Simulation summary

As measured, InSe (gamma, layered, R3m) has an optical gap of 1.9 eV (few layers, 2 layers, photoluminescence). Calculations on a sheet of monoclinic InSe (1 layer) with LDA yield a calculated band gap of 1.72 eV.
Calculations on a sheet of HfTiSe2Te2 in P2/m (1 layer) with PBE+D3(BJ) yield a cleavage energy of 0.52 J/m².
Calculations on Zr2CoFeIn in Cmmm with PET-OMat-S (machine-learned potential) yield a formation energy of -0.28 eV per atom.
With PBE+D3(BJ), we obtain for Bi4SSeTe4 in C2/m a lattice constant a of 19.90 Å, a lattice constant b of 4.271 Å, a lattice constant c of 7.397 Å, a density of 7.758 g/cm³, a mean distance to the nearest neighbour of 3.031 Å and a β of the conventional cell of 97.13 °.